Calculated properties

[DFT (PBE)] NaCl-type lanthanum antimonide: density of states within about 0.2 eV of the Fermi energy = 0.135 states/eV per atom
[r2SCAN meta-GGA] Sn2CSi in P21/m, no. 11: density of states within about 0.2 eV of the Fermi energy = 0.065 states/eV per atom
[MS2] CoCu in R-3m, no. 166, -1.5% uniaxial strain along [11-20]: density of states within about 0.2 eV of the Fermi energy = 0.458 states/eV per atom, Fermi-surface average of v_F = 5.816 10⁵ m/s, spin polarization around the Fermi energy = -32.33 %, maximum local spin moment = 1.809 μB
[DFT-LDA] TiCo2Al in P4/mmm: density of states within about 0.2 eV of the Fermi energy = 0.869 states/eV per atom, Fermi-surface average of v_F = 2.438 10⁵ m/s, maximum local spin moment = 0.000 μB [observed: TiCo2Al (Fm-3m): ordered moment = 0.35 μB (for Co)]
[DFT (PBE)] IrCuGe2 in Pnnm, no. 58: density of states within about 0.2 eV of the Fermi energy = 0.397 states/eV per atom
[optB86b-vdW] L11 PtCu in R-3m, +2% uniaxial strain along [0001], other dimensions held: density of states within about 0.2 eV of the Fermi energy = 0.430 states/eV per atom, Fermi-surface average of v_F = 7.458 10⁵ m/s
[SCAN] TaMoS2Se2, sheet (remark: doubtful): density of states within about 0.2 eV of the Fermi energy = 0.388 states/eV per atom
[WC] Na4MgAg in I422, no. 97: density of states within about 0.2 eV of the Fermi energy = 0.416 states/eV per atom
[DFT-LDA] NbMoN2 in P-3m1, -3% uniaxial strain along [0001]: density of states within about 0.2 eV of the Fermi energy = 0.391 states/eV per atom, Fermi-surface average of v_F = 5.997 10⁵ m/s
[DFT (PBE)] Zr2Ti2Si3Ge in Pm: density of states within about 0.2 eV of the Fermi energy = 0.363 states/eV per atom
[DFT (PBE)] ZrSnSe4, 2D sheet, on the lattice of ZrSnS4: density of states within about 0.2 eV of the Fermi energy = 0.203 states/eV per atom
[r2SCAN+rVV10] RuPdZnPb in P4mm, no. 99, -1.6% biaxial strain in the (001) plane: density of states within about 0.2 eV of the Fermi energy = 0.427 states/eV per atom, Fermi-surface average of v_F = 4.915 10⁵ m/s, strain energy per atom = 5.644 meV/atom, average in-plane stress (σ_xx + σ_yy)/2 (tensile > 0) = -3.515 GPa